Calculated properties

Crystal, Symmetry, Theory, Result, observed
PbPdF6 (lead palladium fluoride), "R-3, rhombohedral", r2SCAN meta-GGA, site magnetic moment (max.) 1.38 μB; μ_0M_s 0.00 T; magnetic energy difference ΔE = E_other − EFM (lowest-energy other order) -17.2 meV per magnetic atom, -
scheelite-type CaMoO4, "I41/a, tetragonal", r²SCANh, formation energy -2.73 eV/atom, "formation enthalpy -1546 kJ/mol (powellite, tetragonal, 298 K)"
CsSr2Cr2F11, I4/mmm, r²SCAN+U, site magnetic moment (max.) 2.37 μB; μ_0M_s 0.00 T; magnetic energy difference ΔE = E_other − EFM (lowest-energy other order) -10 meV per magnetic atom, -
Sc3ZnB4 (scandium zinc boride), "P-6m2, hexagonal", r2SCAN meta-GGA, shear modulus G 55.1 GPa; Young modulus 145 GPa, -
CaMgSiO4, "P-1, triclinic", r2SCAN meta-GGA, average volume per atom 12.5 A^3/atom, CaMgSiO4 (Pnma): volume 12.20 Å³/atom (diffraction)
CsCr5S8 (cesium chromium sulfide), "C2/m, monoclinic", DFT (PBE), formation energy -0.83 eV/atom, -
NaBO2, "Pna21, orthorhombic", r2SCAN meta-GGA, shear modulus G 97 GPa; Young modulus 243 GPa, -
Ta4Cu5Al3, Amm2, DFT (PBE), magnetic moment 0.00 Bohr magnetons per atom, -
NaSi2BO6, "I-4, tetragonal", r2SCAN meta-GGA, formation energy -2.75 eV/atom, -
MgMn2(BO3)2, P21212, r2SCAN meta-GGA, calculated minimum direct band gap 2.94 eV, -
CsFeBr2F, "I4/mmm, tetragonal", r2SCAN meta-GGA, magnetic moment 0.00 Bohr magnetons per atom, -
Na5Ti3O8 (sodium titanium oxide), "F222, orthorhombic", r2SCAN meta-GGA, ρ_calc 3.74 g cm⁻³; energy above the convex hull of competing phases 38 meV atom⁻¹; E_coh 5.27 eV/atom, -